Simulation summary

Ni2O5Y2 (P42/m, No. 84) by DFT (r2SCAN) → bulk modulus 174 GPa
NTiV2 (P4/nmm, No. 129) by SG4 → volume 11 Å³ per atom
BPtRh2Sc (P4/mmm, No. 123), neutral Pt on the Rh site, 30-atom cell, μi = μi(pure element) by DFT (PBEsol) → defect formation energy 0.4 eV
Pd3Pt (P-6m2, No. 187) by WC → density of states within about 0.4 eV of the Fermi level 1.737 states/eV per atom
AsFrZn(11-20) slab (P-6m2, No. 187), 6.4 Å thick layer by DFT (r2SCAN) → surface energy 0.3 J/m²
AgCu9(010) slab (C2/m, No. 12), 7.2 Å thick layer by DFT (r2SCAN) → work function 4.5 eV
PPd5Zn (P4/mmm, No. 123), neutral P on the Zn site, 28-atom cell, μi = μi(pure element) by DFT (PBEsol) → defect formation energy 0.0 eV
ordered AgInSe1.25S0.75 (P1, No. 1) by HSE12s (remark: doubtful: it includes the strain energy of another functional's geometry) → energy of mixing from AgInS2 and AgInSe2 in the Pna21 structure 2.546 meV/atom
AuBiInNi3 (P3m1, No. 156) by r2SCAN+rVV10 → calculated band gap 0.0 eV
NbNi2Zn3(101) slab (P4/mmm, No. 123), 10.9 Å thick layer by hybrid DFT (HSE06) → work function 4.4 eV
Ag4CuPt (C2/m, No. 12) by DFT (PBEsol) → density of states within about 0.4 eV of the Fermi level 0.329 states/eV per atom, energy of mixing from PtCu5 and PtAg5 in the C2/m structure 57.16 meV/atom
AuGaTe2 (Ibam, No. 72) by TASK → hole mass (harmonic mean over directions) 0.357 m_e
Ag2Cl6Rh (R-3, No. 148), neutral Rh on the Ag site, 36-atom cell, μi = μi(pure element) by OFR2 (remark: doubtful: it includes the strain energy of another functional's geometry) → defect formation energy -1.0 eV
TaNbMo2 (Pmmm), neutral Ta-on-Mo antisite (next to 4 Mo and 4 Nb), 32-atom cell by DFT (r2SCAN) → mean outward shift of the defect site's first shell of neighbours 0.033 Å, largest shift of a host atom 0.048 Å
ordered Hf0.25Zr0.5Ti0.25SO (C2, No. 5) by DFT (r2SCAN) → energy of formation -2.4 eV per atom
LiRuSiTa (F-43m, No. 216), neutral Si on the Ru site, 32-atom simulation cell by TPSS (remark: doubtful) → net spin moment of the cell 0.213 μB, largest spin moment on one atom 0.022 μB
Ir5TaW4 (P4/mmm, No. 123), neutral vacant Ta site, 40-atom simulation cell by DFT (r2SCAN) → density of states within about 0.4 eV of the Fermi level 0.543 states/eV per atom
ferrous niobate (C2/m, No. 12) by DFT (r2SCAN) → volume 12 Å³ per atom [observed: FeNb2O6 (Pbcn): volume = 11.43 Å³/atom (diffraction)]
AlBN2 (R3m), (11-20) surface, 7.1 Å film by sX-LDA → calculated smallest direct gap 3.152 eV
HfO12Y4Zr2 (P-1, No. 2) by SevenNet-l3i5+D3(BJ) (machine-learned potential) → volume 13 Å³ per atom
beta1-potassium hexafluorouranate(IV), (10-10) surface, 5.7 Å thick layer by SevenNet-0 (machine-learned potential) → surface energy 0.3 J/m²
Ag2Al7CaLa2 (R3m, No. 160) by DFT (PBEsol) → energy of formation -0.4 eV per atom
Ba2ZnGa4Si3 (P-4m2), neutral Si vacancy (4-fold site), 30-atom cell by DFT (LDA) → density of states within about 0.4 eV of the Fermi level 0.301 states/eV per atom
Co3Ti4 (R-3, No. 148), neutral vacant Ti site (next to 8 Ti), 28-site supercell, μ_Ti at the Ti-rich limit by PET-OMat-S (machine-learned potential) → defect formation energy 0.2 eV